DFT results

Calculations on Nb4Ge2BC (space group No. 149) with MACE-MPA-0 (machine-learned potential) yield a C44 of 129.6 GPa, a Poisson's ratio (Hill) of 0.289, a speed of sound (longitudinal, polycrystalline) of 6.376 km s⁻¹, a transverse wave speed c_T in a polycrystalline solid of 3.474 km s⁻¹ and a θ_D^el of 471.9 K. With r2SCAN+D3(BJ), we obtain for orthorhombic SiS2 (space group No. 72) a median energy of optical transitions of 7.808 eV. With PBEsol+DMFT, we obtain for TiCo (space group No. 62) a largest persistent d-electron local moment in the paramagnet of 0.112 Bohr magnetons, a largest instantaneous d-shell magnetic moment of 1.625 Bohr magnetons and a quasiparticle mass enhancement of 1.228. With HSE06, we obtain for Ag5Se2Cl (space group No. 12) (+2.4% biaxial strain in the (001) plane, other dimensions held) a mean NN distance of 2.632 Å, a smallest first-neighbour distance of silver of 2.527 Å and a longest Ag–neighbour distance in the first coordination sphere of 3.603 Å. With HSE06, we obtain for La2Ag2ZnCd (space group No. 164) an average DOS within approximately ±0.4 eV of the Fermi level of 0.601 states/eV per atom. With optB88-vdW, we obtain for CsGeI2Br (space group No. 47) a θ_D^el of 142.2 K. With GGA-PBEsol, we obtain for Si4CSn3 (space group R3m) (at 1 GPa) an average DOS within approximately ±0.2 eV of the Fermi level of 0.223 states/eV per atom. With GGA-PBEsol, we obtain for Li2ZnSiS4 (space group No. 82) a cell volume per atom of 19 Å³/atom. Calculations on Zr2Pd2InP (space group I-42d) (+1.5% biaxial strain in the (100) plane) with HSE06 yield a calculated electronic band gap of 0.6 eV. Calculations on La2Pd3CuGa4 (space group P-4m2) (-2.4% uniaxial strain along [100]) with r²SCAN yield a cell volume per atom of 19 Å³/atom. With HSE06, we obtain for LaY3Ag4O4 (space group No. 107) a calculated electronic band gap of 0.0 eV. With GGA-PBEsol, we obtain for Ru2B3 (space group No. 194) (-1% biaxial strain in the (11-20) plane) a cell volume per atom of 9 Å³/atom. When unstrained Ru2B3 (P63/mmc) is measured, the volume is 9.36 Å³/atom (diffraction).